Computed values

Tl2MnSnCl6 (11-20) surface (R-3), 14.8 Å thick film | BEEF-vdW (remark: not the ground state) | ionisation energy: 5.75 eV
ZrTi2Se6, neutral missing Ti atom (v_Ti) in a sheet, 27 atoms/cell | HSE06 (remark: doubtful) | ionisation energy: 6.24 eV
Bi2Sb2Se3Te3 (P2/m), sheet, 1 layer | SG4 | ionisation energy: 5.21 eV
Ga3AlPSb3, (11-20) film, about 8 Å thick (on the ordered crystal's own axes), with Bi for the outermost Sb | HSE06 | ionisation energy: 4.79 eV
CoSI (C2/m), isolated sheet, 1 monolayer | LDA | ionisation energy: 5.12 eV
Bi2S2Te (R-3m), isolated sheet, 2-layer-thick film | optB86b-vdW | ionisation energy: 6.31 eV
MgY2F8 (0 0 1) surface (C2/m), 8.6 Å thick film | HSE06 | ionisation energy: 9.52 eV
ordered WS1.5Te0.5, vanadium replacing W (next to 5 S and 1 Te) in a sheet, 1 out of 12 | HSE06 (remark: doubtful) | ionisation energy: 5.97 eV
LiCrSe2 (10-10) surface (P-3m1), 9.5 Å thick film | r2SCAN | ionisation energy: 5.60 eV
Pb5SnS4Se2 (10-10) surface (P-3m1), 10.9 Å thick film | vdW-DF-cx | ionisation energy: 4.82 eV
Ba2Sr2P2O (1 0 0) surface (I4/mmm), 4.8 Å thick film | SG4 | ionisation energy: 2.18 eV
ZrMoO4 (1 1 0) surface (I41/amd), 5.3 Å thick film | r2SCAN | ionisation energy: 4.23 eV
SnCl2 (C2/m), sheet, 2 layers | LDA (remark: doubtful: the cells may differ in a second way, such as a distortion that only some of them made, so their differences needn't come from the stated change) | ionisation energy: 6.35 eV [experimental value: SnCl2 (Pnma): ionisation energy = 6.6 eV (film, UPS)]
ordered Ga0.75Al0.25P0.5Sb0.5 (11-20) surface (R3m), 6.1 Å thick film | BEEF-vdW | ionisation energy: 5.24 eV
ordered Sn0.4Ge0.6Se0.2Te0.8 (11-20) surface (R3m), 6.5 Å thick film | r2SCAN+rVV10 (remark: doubtful: the cell's symmetry or starting geometry may have kept it from a lower structure) | ionisation energy: 4.98 eV
Ca3Ag2F8 (0 0 1) surface (P2/m), 9.6 Å thick film | LDA | ionisation energy: 6.51 eV
Hf2TiS2Se4, isolated sheet | HSE06 | ionisation energy: 6.14 eV
ordered PbS0.2Se0.4Te0.4 (0 0 1) surface (Immm), 11.0 Å thick film | PBEsol | ionisation energy: 4.20 eV
Ge3Si (I-42d), (110) surface, 15.9 Å film, hydrogen-capped | r2SCAN | ionisation energy: 4.45 eV
pyrite-type GeN2 (0 0 1) surface, 11.7 Å thick film | N12 | ionisation energy: 4.80 eV
BaGeOsO6 (11-20) surface (P312), 5.2 Å thick film | PBEsol | ionisation energy: 5.58 eV
BeP2 (beryllium diphosphide) (P21/c), (0 0 1) slab, 10.3 Å thick film | TASK | ionisation energy: 5.33 eV
ErAgTe2 (0 0 1) surface (P-421m), 9.4 Å thick film | PBEsol+U | ionisation energy: 5.12 eV
SrBiSe2F, Si replacing Bi (Si_Bi) in a sheet, 1 out of 4 | r2SCAN+rVV10 (remark: doubtful) | ionisation energy: 4.68 eV